rhombohedral Cl3 Li1 Pb1 (R3c)
functional: r²SCAN+rVV10
volume: 23.7 Å³/atom

triclinic Nb1 O6 Tc1 (P1)
functional: vdW-DF-cx
volume: 13.2 Å³/atom

LaPdSi3 (Cmmm)
functional: r²SCAN+rVV10
volume: 19.2 Å³/atom

tetragonal Sb1 Y1 Zr1 (I4/mmm)
functional: r²SCAN+rVV10
volume: 25.1 Å³/atom

trigonal Al4 C4 Zr1 (P-3m1)
functional: r²SCAN
volume: 11.8 Å³/atom

orthorhombic Cu2 Ge1 Rb2 S4 (C222)
functional: rev-vdW-DF2
volume: 22.2 Å³/atom

Bi2PoSe2 (R-3m)
functional: r²SCAN+D4
volume: 32.0 Å³/atom

monoclinic Be2 F5 N1 O2 (C2)
functional: optB86b-vdW
volume: 12.2 Å³/atom

ThIrPt2 (P4/mmm)
functional: r²SCAN
volume: 18.3 Å³/atom

double perovskite Sr$_2$InSbO$_6$
functional: r²SCAN
volume: 13.4 Å³/atom

monoclinic As2 Li1 O7 Sc1 (C2)
functional: HSE06
volume: 12.5 Å³/atom

orthorhombic Ca1 Ga2 Zn3 (Cmmm)
functional: r²SCAN
volume: 17.9 Å³/atom

orthorhombic Cu1 La2 Te4 Tl1 (Cmcm)
functional: r²SCAN+rVV10
volume: 33.7 Å³/atom

rhombohedral Bi1 Cs1 F6 (R-3)
functional: r²SCAN
volume: 18.7 Å³/atom
measured: volume 18.78 Å³/atom (diffraction)

Ta2BBr2 (P-3m1)
functional: r²SCAN+rVV10
volume: 18.8 Å³/atom

monoclinic Li$_2$SnO$_3$ (C2/c)
functional: r²SCAN
volume: 9.9 Å³/atom

rhombohedral In1 S2 Ti1 (R-3m)
functional: r²SCAN
volume: 21.5 Å³/atom

tetragonal Au1 Rb1 (P-4m2)
functional: r²SCAN
volume: 36.5 Å³/atom
measured: Au1 Rb1 (Pm-3m): volume 34.41 Å³/atom (293 K, diffraction)

orthorhombic Ho2 O10 Yb7 (Cmcm)
functional: r²SCAN
volume: 13.7 Å³/atom

cubic Al1 Rh2 Sc1 (Fm-3m)
functional: PBEsol
volume: 14.6 Å³/atom

tetragonal Ag2 Al1 Mg2 (I4mm)
functional: r²SCAN
volume: 17.8 Å³/atom

YTiGe (P4/nmm)
functional: r²SCAN
volume: 21.1 Å³/atom
measured: volume 20.85 Å³/atom (diffraction)

tetragonal C1 N2 Zn1 (I-42d)
functional: r²SCAN+rVV10
volume: 12.8 Å³/atom
measured: volume 13.16 Å³/atom (293 K, diffraction)

Y2Ni2I (P63/mmc)
functional: r²SCAN+rVV10
volume: 22.8 Å³/atom

monoclinic Ba1 Cd1 Te2 (P2$_1$/c)
functional: r²SCAN+rVV10
volume: 37.8 Å³/atom

hexagonal Na1 O1 Rb1 (P6$_3$/mmc)
functional: r²SCAN+rVV10
volume: 18.5 Å³/atom

orthorhombic Ba2 Ca1 P2 (Ibam)
functional: r²SCAN
volume: 33.6 Å³/atom

orthorhombic Au1 La1 Y1 (Pnma)
functional: r²SCAN
volume: 28.6 Å³/atom

trigonal Ac1 Al1 Ga1 H1 (P3m1)
functional: r²SCAN
volume: 19.9 Å³/atom

tetragonal H4 K2 Mg1 (I4/mmm)
functional: r²SCAN+rVV10
volume: 15.2 Å³/atom
measured: volume 15.82 Å³/atom (diffraction)

tetragonal Br1 La1 O1 (P4/nmm)
functional: optB86b-vdW
volume: 21.1 Å³/atom
measured: volume 21.31 Å³/atom (diffraction)

orthorhombic CHAsO (Pmn2$_1$)
functional: r²SCAN
volume: 10.5 Å³/atom